First-principles data

LaLuTa2O8 (C2) by LDA → calculated smallest direct gap 4.117 eV
Rh2O3(II)-type gallium oxide, biaxial ε_∥ = -1%, (100) plane by HSE06 → calculated smallest direct gap 4.619 eV [experimental value: unstrained Ga2O3 (β, C2/m): smallest direct gap 4.9 eV (ARPES)]
AlCdGaSSe3 (No. 1), biaxial ε_∥ = -2%, (001) plane by TM (remark: doubtful: the cell isn't fully relaxed) → calculated smallest direct gap 2.283 eV
BiO3Sc (No. 9), biaxial ε_∥ = +1.5%, (001) plane by PBE0 → calculated smallest direct gap 4.998 eV, E_strain 3.128 meV atom⁻¹, avg. in-plane stress (+ = tension) 2.393 GPa
hexagonal zinc telluride (No. 186), +4.5% [0001] uniaxial strain, lateral dimensions fixed by r2SCAN → calculated smallest direct gap 1.457 eV [experimental value: ZnTe (P63mc): band gap 2.3 eV (nanostructure, micro-photoluminescence of single nanowires at room temperature)]
MgCd4S5 (I-4m2) by LDA → calculated smallest direct gap 1.260 eV
CsSSeY (No. 160) by DD-RSH-CAM → calculated smallest direct gap 3.916 eV
stannite silver zinc tin sulfide, under biaxial strain of +1.5% in the (001) plane, other dimensions fixed by CAM-B3LYP → calculated smallest direct gap 4.017 eV, E_strain 4.005 meV atom⁻¹, avg. in-plane stress (+ = tension) 1.754 GPa